Computed values

LaNi4B in P6/mmm
functional: DFT (r2SCAN)
shear modulus: 71 GPa
Young's modulus: 185 GPa

ZnV2O6 in C2/m, no. 12
functional: a fit to the RPA's screening (on r2SCAN's bands)
inverse range of the screening: 1.36 Å⁻¹

La4C9 in R3c, no. 161
functional: DFT (r2SCAN)
volume: 15.7 Å³/atom

MgWO4·H2O in P-1, no. 2
functional: hybrid DFT (HSE06)
theoretical band gap: 6.62 eV

Ir5Sn7(211) in I4mm, no. 107
functional: DFT (r2SCAN)
surface energy: 1.16 J/m2

Ta2O5 in C2/m, no. 12
functional: r2SCAN+rVV10
volume: 18.0 Å³/atom
experiment: Ta2O5 (Pmmm): volume = 12.73 Å³/atom (diffraction)

Ta6Ru6AsTe23 in Cm, no. 8
functional: DFT (r2SCAN)
Young's modulus: 40 GPa

PdPtSe2(001) in P42/m, no. 84
functional: DFT (r2SCAN)
work function: 5.14 eV

MoHg7P13 in P-3, no. 147
functional: r2SCAN+rVV10
density: 6.76 g/cm³
energy above competing phases: 210 meV/atom
cohesive energy: 2.62 eV/atom

AgInSnSe2S2 in Imma, no. 74
functional: DFT (r2SCAN)
density: 5.51 g/cm³
energy above competing phases: 1 meV/atom
cohesive energy: 3.30 eV/atom

Nb2PdSe6 in P21/c, no. 14
functional: r2SCAN+rVV10
shear modulus: 12 GPa
Young's modulus: 33 GPa

YZrCu2 in Amm2, no. 38
functional: DFT (PBEsol)
density: 6.83 g/cm³
energy above competing phases: 80 meV/atom
states at Fermi level: 1.24 per eV per atom